First-principles data

We ran PBE0 on LiCrGe₂O₆ pyroxene and found that its calculated band gap is 5.41 eV.

When marcasite-type ruthenium diphosphide in No. 58 (at the r2SCAN geometry) is calculated with HSE06 with spin-orbit coupling, the calculated band gap is 1.07 eV. Measurements on it find an optical gap of 1.0 eV (298 K, approximate, sintered sample, diffuse reflectance).

When Bi₂Hg₃S₂Cl₈ in No. 12 is calculated with hybrid DFT (HSE06), the calculated band gap is 3.92 eV. In the lab, Bi2Hg3S2Cl8 (C2/m) shows an optical gap of 3.26 eV (at an unstated temperature, by optical measurement).

We ran vdW-DF2 on strontium germanate in No. 221 and found that its calculated band gap is 0.00 eV. In the lab, SrGeO3 (Pm-3m) shows a band gap of 2.7 eV (cubic perovskite).